Task: estimate the DFT (PBEsol) result for a (010)-oriented surface of monoclinic TaLi2O3 in #12 (thickness t = 8.8 Å).
Answer: surface energy 1.84 J/m2

Task: estimate the r2SCAN meta-GGA result for neutral v_Ca (5-fold site) in orthorhombic NbCa3N3 in #63 (relative to the pure elements, supercell of 28 atoms).
Answer: formation energy 3.81 eV

Task: estimate the r²SCAN+D3(BJ)-ATM result for a (100)-oriented surface of tetragonal strontium zinc tungstate (Sr2ZnWO6) in #87 (thickness t = 5.5 Å).
Answer: calculated band gap 3.40 eV

Task: estimate the DFT (PBEsol) result for tetragonal V2BaP2 in #139.
Answer: density of states within about 0.4 eV of the Fermi level 0.653 states/eV per atom

Task: estimate the HSE06 hybrid DFT result for tetragonal U2N2Te in #139 (remark: doubtful).
Answer: calculated band gap 0.30 eV

Task: estimate the DFT-LDA result for Pb substituting for Ge in Sn4GeSe5 in I4 (1 in 4) (remark: doubtful: it includes the strain energy of another functional's geometry).
Answer: substitution energy -0.60 eV

Q: What does r2SCAN meta-GGA give for monoclinic Ga3AlIn3P2As5 in #8?
A: The volume is 24.4 Å³/atom.

Q: What does HSE06 hybrid DFT give for the (110) surface of VCo4Al5 in P4/mmm (4.0 Å film)?
A: The density of states within about 0.2 eV of the Fermi level is 0.405 states/eV per atom.

Task: estimate the DFT (PBEsol) result for a (100)-oriented surface of tetragonal RuGdSi in #129 (thickness t = 10.4 Å).
Answer: density of states within about 0.2 eV of the Fermi level 0.897 states/eV per atom, spin polarisation near the Fermi level -7.55 % and largest spin moment on one atom 6.854 μB

Q: What does DFT-LDA give for tetragonal Sc4SbTe3 in #139 (remark: doubtful: it includes the strain energy of another functional's geometry)?
A: The formation energy is -1.20 eV/atom.

Q: What does BEEF-vdW give for a (100)-oriented surface of orthorhombic CoIr3 in #44 (thickness t = 8.1 Å)?
A: The density of states within about 0.2 eV of the Fermi level is 1.565 states/eV per atom, the spin polarisation near the Fermi level is -16.76 % and the largest spin moment on one atom is 1.715 μB.

Q: What does r2SCAN meta-GGA give for tetragonal Sc4CS3 in #139?
A: The volume is 16.6 Å³/atom.

Task: estimate the HISS result for Y substituting for Pu in PuTe in Fm-3m (1 in 16).
Answer: net spin moment of the cell 79.71 μB and largest spin moment on one atom 4.968 μB

Q: What does r²SCAN+D3(BJ)-ATM give for a neutral Se interstitial in SnSSe in R3m (24-atom cell, from the pure elements) (remark: doubtful: it includes the strain energy of another functional's geometry)?
A: The formation energy is 1.73 eV.

Task: estimate the r2SCAN meta-GGA result for monoclinic Al4InSc3N8 in #8.
Answer: lattice constant a 19.93 Å, lattice constant b 3.044 Å and lattice constant c 5.329 Å

Q: What does BEEF-vdW give for cubic GaMn2Mo in #225 (remark: doubtful)?
A: The density of states within about 0.2 eV of the Fermi level is 0.780 states/eV per atom, the mean Fermi velocity is 2.300 10⁵ m/s, the spin polarisation near the Fermi level is 4.34 % and the largest spin moment on one atom is 2.950 μB.

Task: estimate the HSE06 hybrid DFT result for Mg_Zn in tetragonal AlGaZn2Ca in #119 (substituted fraction x = 1/10).
Answer: density of states within about 0.4 eV of the Fermi level 0.303 states/eV per atom

Q: What does r²SCAN+D3(BJ)-ATM give for a (100)-oriented surface of tetragonal AlCd2AgS4 in #121 (thickness t = 14.3 Å)?
A: The surface energy is 0.82 J/m2.

Q: What does DD-r²SCANH give for P_N (next to 4 Al and 2 In) in orthorhombic Al3InSc2N6 in #25 (substituted fraction x = 1/24)?
A: The calculated widest gap near the Fermi level is 2.344 eV and the calculated gap between filled and empty levels is 2.344 eV.

Q: What does r2SCAN meta-GGA give for Nb_Ti in hexagonal Cu2Ti in #191 (substituted fraction x = 1/9)?
A: The lattice constant a is 4.227 Å, the lattice constant c is 2.526 Å, the mean distance from the doped site to its 14 nearest neighbours is 2.721 Å and the change in volume per atom is 0.558 %.

Q: What does DFT (PBEsol) give for a (100) film of SrAg2GaSi (about 9 Å thick (on the ordered crystal's own axes), with Pd for the outermost Ag)?
A: The mean distance to the nearest neighbour is 2.607 Å, the height between the outermost atoms is 6.886 Å and the distance from a replaced site to the nearest atom of the rest of the film is 2.382 Å.

Task: estimate the r²SCAN+rVV10 result for PdNi4S8 in F-43m.
Answer: volume 16.5 Å³/atom

Q: What does r2SCAN meta-GGA give for PtCoO2 in R-3m?
A: The lattice constant a is 2.824 Å and the lattice constant c is 17.84 Å.
Experiment gives it a = 2.823, c = 17.808 Å (delafossite, hexagonal setting, powder XRD).

Task: estimate the r2SCAN meta-GGA result for rhombohedral MnB2SnO6 in #148.
Answer: lattice constant a 4.776 Å and lattice constant c 15.32 Å
In experiments on it, a = 4.787, c = 15.3 Å (tusionite, dolomite type).